Simulation summary

* germanium dioxide (Pna21, no. 33), neutral native O interstitial (O_i), simulation box of 24 atoms: DD-RSH-CAM calculated largest gap near E_F 7.565 eV, calculated gap between the highest occupied and lowest unoccupied levels 7.565 eV [experimental value: undoped GeO2 (rutile, P42/mnm): band gap = 4.68 eV (10 K, optical absorption)]
* (110)-oriented uranium arsenide surface (Pm-3m, no. 221), 9.8 Å thick film: DFT (LDA) vacuum work function 3.74 eV
* Ni2SrSb2 (P4/nmm, no. 129), neutral Sr vacancy (VSr), simulation box of 30 atoms: DFT (PBEsol) DOS within ~0.4 eV of E_F 0.614 states/eV per atom
* HfSHBr (R3m), sheet, 1 layer: DFT (PBEsol) calculated bandgap energy 2.42 eV
* vanadium disilicide (I4/mmm, no. 139), neutral H at an interstitial site (H_i), 27-atom host supercell, V-rich regime: DFT (LDA) (remark: doubtful: it includes the strain energy of another functional's geometry) E_f -0.10 eV
* Hg2Cd3S3Se2 (C2, no. 5): hybrid DFT (HSE06) calculated largest gap near E_F 1.146 eV, calculated gap between the highest occupied and lowest unoccupied levels 1.146 eV
* Pb3Sn2S3Te2 (Cm), Se substituting for S (next to 5 Pb and 1 Sn), 1 in 9: PET-OMat-S (machine-learned potential) substitution energy -0.06 eV
* antiperovskite SnCo3C, Si replacing C (SiC), 1 out of 7: DFT (PBEsol) DOS within ~0.4 eV of E_F 0.893 states/eV per atom, M_tot per cell 0.001 μB, maximum spin magnetic moment on a single atom 0.000 μB
* AlIn4As5 (Cm, no. 8), neutral Li at an interstitial site (Li_i), 30-atom supercell, referenced to the pure elements: PET-OMat-S (machine-learned potential) (remark: doubtful: the cell, or its vacuum, may be too small for this result) E_f -0.67 eV
* NiV3 (Pm-3n, no. 223), Pb replacing vanadium (Pb_V), 1 out of 24: hybrid DFT (HSE06) DOS within ~0.4 eV of E_F 0.774 states/eV per atom
* L12 InPt3 (Pm-3m, no. 221), Ti replacing In (TiIn), 1 out of 8: DFT (LDA) (remark: doubtful: it includes the strain energy of another functional's geometry) substitution energy -2.57 eV
* TiZrS2Se2 (P2/m, no. 10), isolated sheet, 2 ML: HSE06+D3(BJ) (remark: doubtful: this k-mesh is coarse for a metal) VBM depth below vacuum 6.02 eV
* ZnCu2Au (Pmmm, no. 47): PET-OMat-S (machine-learned potential) Hill shear modulus 32.33 GPa, Young's modulus E in the Hill approximation 89.34 GPa, Poisson's ratio from the Hill-averaged bulk and shear moduli 0.382, longitudinal sound speed in the polycrystalline material 3.823 km s⁻¹, polycrystalline transverse sound velocity 1.672 km s⁻¹, elastic Debye temperature θ_D 233.3 K
* V8Nb3Zr (P3m1, no. 156), neutral Nb-on-vanadium antisite defect (Nb_V) (site 1 of 4), simulation box of 36 atoms: DFT (r2SCAN) DOS within ~0.4 eV of E_F 1.128 states/eV per atom
* NiIrScY (F-43m, no. 216), neutral Ir-on-Ni antisite defect (IrNi), simulation box of 32 atoms: DFT (PBEsol) DOS within ~0.4 eV of E_F 0.537 states/eV per atom
* Mn2FeSn (F-43m): DFT (PBEsol) (remark: doubtful) elastic Debye temperature θ_D 425.8 K